{"formula": "cubic perovskite KNbO₃", "xc": "HSE06@PBE", "computed band gap [eV]": 3.4}
{"formula": "15R-ZnS", "xc": "GGA-PBE", "computed band gap [eV]": 2.0, "experiment": "ZnS (phase not stated): band gap = 3.8 eV (n-type)"}
{"formula": "MoAlB MAB phase", "xc": "r²SCAN", "computed band gap [eV]": 0.0, "experiment": "band gap = 0 eV (metallic, no gap)"}
{"formula": "cubic KTaO₃", "xc": "vdW-DF-cx", "computed band gap [eV]": 2.2, "experiment": "band gap = 3.5 eV (perovskite, approximate)"}
{"formula": "Ti2C", "sg": "Fd-3m", "xc": "MS2", "computed band gap [eV]": 0.0}
{"formula": "cubic PbTiO3", "sg": "Pm-3m", "xc": "mBJ", "computed band gap [eV]": 2.3}
{"formula": "Ag₃As", "sg": "#25", "case": "-2% biaxial strain in the (001) plane", "xc": "GGA-PBEsol", "computed band gap [eV]": 0.0}
{"formula": "WMoTe4", "sg": "P-6m2", "xc": "rev-vdW-DF2", "computed band gap [eV]": 0.7}
{"formula": "zinc-blende CdTe", "sg": "#216", "case": "+2.4% uniaxial strain along [110]", "xc": "GW (G0W0 from PBE)", "computed band gap [eV]": 1.2, "experiment": "unstrained CdTe (zinc blende, F-43m): band gap = 1.5 eV"}
{"formula": "Ni4GeSi3", "sg": "Pm", "case": "on the lattice of Pt4GeSi3", "xc": "optB86b-vdW", "computed band gap [eV]": 0.0}
{"formula": "Mo2Ru2CP3", "sg": "P3m1", "xc": "GGA-PBE", "computed band gap [eV]": 0.0}
{"formula": "ThCr2Si2-type BaPd₂As₂", "case": "+1.2% biaxial strain in the (001) plane", "xc": "revPBE", "computed band gap [eV]": 0.0, "experiment": "unstrained BaPd2As2 (I4/mmm): band gap = 0 eV (a metal, no gap)"}